hexagonal Ge₂Sb₂TeSe₄ (P3̄m1)
functional: r2SCAN+D4
cell volume per atom: 25.9 A^3/atom

Li2SO4·H2O (P21)
functional: r2SCAN+rVV10
cell volume per atom: 9.9 A^3/atom
experimental value: volume = 10.33 Å³/atom (diffraction)

Ca₂Pd₃Ga (R3̄m)
functional: DFT (r2SCAN)
cell volume per atom: 18.7 A^3/atom

Sc2MgRu (P4/mmm)
functional: DFT (r2SCAN)
cell volume per atom: 20.2 A^3/atom

SmBiV₂O₈ (I4̄)
functional: DFT (r2SCAN)
cell volume per atom: 12.6 A^3/atom

InAsF₆ (R3̄)
functional: DFT (r2SCAN)
cell volume per atom: 15.1 A^3/atom

KCa₄Ta₃S₁₂ (I4̄2d)
functional: DFT (r2SCAN)
cell volume per atom: 27.5 A^3/atom

Sc3PbC (Pm-3m)
functional: DFT (r2SCAN)
cell volume per atom: 18.8 A^3/atom